Within HSE06, AuMgSr2 (Amm2, No. 38) is found to have a calculated energy gap of 0.00 eV.
Within PBEsol+DMFT, CoNNi2Pt (P4/mmm, No. 123) (remark: not the ground state) is found to have a largest long-lived d-shell local moment in the paramagnetic state of 0.921 μ_B, a max. instantaneous d moment of 1.625 μ_B and a mass enhancement m*/m of 2.081.
BaCrF6 (R-3, No. 148) was studied in SevenNet-0 (machine-learned potential), where its lowest ω_opt(Γ) (< 0 if imaginary) equals 68.96 cm-1.
As measured, Ga0.75In0.25Sb (alloy, F-43m) has a band gap of 0.5 eV (polycrystal, 300 K, electrical and optical). Ga3InSb4 (R3m, No. 160) was studied in HSE06, where its calculated Eg^dir equals 0.341 eV.
Y2AlGaW2O12 (P-3) was studied in r²SCAN (remark: without LO-TO splitting), where its highest optical phonon frequency at Γ equals 912 cm-1.
F4O2Rb2Te (I4/m, No. 87) (-2.4% strain along the [001] axis, no transverse cell relaxation) was studied in HSE12, where its calculated energy gap equals 5.84 eV.
Within HSE06, Li2NbO4Ta (P-6m2, No. 187) (1/1 superlattice) is found to have a calculated energy gap of 2.34 eV.
NaPSSe2 (Immm) was studied in PET-OMAD-S (machine-learned potential), where its lowest ω_opt(Γ) (< 0 if imaginary) equals -51.86 cm-1.
Within HSE06, Cd4S3Te (Amm2, No. 38) is found to have a calculated energy gap of 1.14 eV.
CdSe3Zn2 (P3m1, No. 156) was studied in HISS, where its calculated Eg^dir equals 2.272 eV.
C3TiVW (P3m1, No. 156) was studied in SevenNet-l3i5 (machine-learned potential), where its elastic modulus C44 equals 169.0 GPa, its Poisson's ratio νH in the Hill approximation equals 0.313, its speed of sound (longitudinal, polycrystalline) equals 7.484 km/s, its transverse wave speed cT in a polycrystalline solid equals 3.901 km/s and its Debye temperature ΘD from the average sound velocity equals 605.6 K.
Within TM, TaTi2W3 (Cmmm, No. 65) is found to have an E_f of 0.04 eV per atom.
RhPdZnAl (P4mm) (at 3 GPa) was studied in HSE06, where its lowest ω_opt(Γ) (< 0 if imaginary) equals 127.7 cm-1.
Within GGA-PBEsol, Cu3Mo (Pmmn, No. 59) (remark: without LO-TO splitting) is found to have a highest optical phonon frequency at Γ of 266 cm-1.
Within PET-MAD-S 1.6 (machine-learned potential), BeGeHgTe4 (I-4, No. 82) is found to have a volume per atom of 30.5 A^3/atom.
Within r²SCAN, PdPtSi (F-43m, No. 216) is found to have a density of states within about 0.2 eV of the Fermi energy of 0.445 states/eV per atom, an average electron speed at the Fermi level of 6.709 10⁵ m/s, an isotropically averaged Drude plasma energy of 6.804 eV and a direction-averaged resistivity scaling figure of merit (ρ0λ) of 9.536 10⁻¹⁶ Ω m².
AlBNP (Pmc21, No. 26) (biaxially strained by +3% in the (001) plane) was studied in r2SCAN+rVV10, where its calculated Eg^dir equals 0.897 eV.
Within r²SCAN, CsHgNaS2 (I-4m2, No. 119) is found to have an orientationally averaged effective hole mass (harmonic average) of 0.618 m_e.
As4In2Sr3 (C2/m, No. 12) was studied in HSE06, where its calculated energy gap equals 0.83 eV.
In experiments on unstrained B2Hf (P6/mmm), the volume is 9.90 Å³/atom (diffraction). AlB2-type B2Hf (under uniaxial strain of +1% in the [1-100] direction) was studied in PET-OMAD-S (machine-learned potential), where its volume per atom equals 9.8 A^3/atom.
Within HSE06, As3In4N (Pmm2, No. 25) is found to have an E_f of -0.13 eV per atom.
Within TASK, NiPtCl6 (R-3) is found to have a magnetization M of 0.25 μ_B/atom.
vacancy-ordered double perovskite Cs2SnBr6 (Fm-3m) was studied in GGA-PBEsol (remark: doubtful), where its static k value equals 6.8.
Within GGA-PBEsol, BrCl3KRbTl2 (Pm, No. 6) is found to have a static k value of 11.7.